DFT results

* Ga2 In5 P1 Sb6 (space group R3m), biaxially strained by +1% in the (0001) plane: vdW-DF2 volume 36.9 Å³/atom
* Ni1 Sb1 Se4 (space group C2/m), at 2 GPa: r²SCAN+rVV10 volume 21.4 Å³/atom
* Au1 Hf1 Zn4 (space group P6/mmm): r2SCAN meta-GGA volume 15.7 Å³/atom
* Fe1 Pd2 Ti1 (space group I4/mmm): DFT-LDA volume 13.4 Å³/atom
* MnRh2In4 (space group P4/mmm): r2SCAN meta-GGA volume 18.8 Å³/atom
* Ca2 O3 Ta1 (space group Immm), at 12 GPa: PET-OMat-S (machine-learned potential) volume 11.6 Å³/atom
* C1 S2 (space group P4₂/mnm): r²SCAN+rVV10 volume 26.4 Å³/atom
* Zn7S5SeTe (space group R3m), +1.5% uniaxial strain along [0001]: Stillinger-Weber (force field) volume 21.9 Å³/atom
* Al4 Co1 Mg1 O8 (space group F4̄3m): DFT (PBEsol) volume 9.5 Å³/atom
* O2 Te1 (space group Ima2): r2SCAN meta-GGA volume 16.8 Å³/atom; vs observed: O2 Te1 (P41212): volume 14.70 Å³/atom (diffraction)
* C1 Ca1 Ru1 (space group P4/nmm), at 4.5 GPa: r²SCAN+SOC volume 17.6 Å³/atom
* Ag3 Au3 In2 (space group C2), biaxially strained by +3% in the (001) plane: DFT (PBEsol) volume 18.2 Å³/atom